DFT results

zinc blende mercury selenide (F4̄3m); LDA (remark: without LO-TO splitting); top zone-centre optical mode 137 cm-1; vs experiment: highest zone-centre phonon 133 cm⁻¹ (90 K, Raman scattering)